Computed values

We ran r2SCAN on CsCl-type NiGa (remark: without LO-TO splitting) and found that its ω_max(Γ) is 214 1/cm.
When rhombohedral BaTiO3 ((0001)-plane biaxial strain: +1%) is calculated with PBE (remark: without LO-TO splitting), the ω_max(Γ) is 541 1/cm. As measured, unstrained BaTiO3 (R3m) has a highest zone-centre phonon of 522 cm⁻¹ (single crystal, Raman scattering).
We ran LDA on ordered In2S2.5Se0.5 [C2] (uniaxial [100] strain of +0.5%) (remark: without LO-TO splitting) and found that its ω_max(Γ) is 336 1/cm.
We ran CHGNet 0.3.0 (machine-learned potential) on Sr3HfZrO7 [I4mm] (remark: without LO-TO splitting) and found that its ω_max(Γ) is 676 1/cm.
We ran PET-OMat-S (machine-learned potential) on KLaCr2O6 [P4/mmm] (external pressure of 4 GPa) (remark: without LO-TO splitting) and found that its ω_max(Γ) is 542 1/cm.
We ran PBE+D3(BJ) on B1 NaH (uniaxial [001] strain of -2.4%) (remark: without LO-TO splitting) and found that its ω_max(Γ) is 658 1/cm. As measured, unstrained NaH (Fm-3m) has a highest zone-centre phonon of 500.3 cm⁻¹ (powder, zone-centre TO phonon).
When zincblende SiC (uniaxial [001] strain of +1.2%) is calculated with EDIP (force field) (remark: without LO-TO splitting), the ω_max(Γ) is 1098 1/cm. When unstrained SiC (3C (zinc blende), F-43m) is measured, the highest zone-centre phonon is 797.5 cm⁻¹ (292 K, FTIR reflectance).
When 2H-Ag ((0001)-plane biaxial strain: -1.2%) is calculated with PET-OMAD-S (machine-learned potential) (remark: without LO-TO splitting), the ω_max(Γ) is 174 1/cm.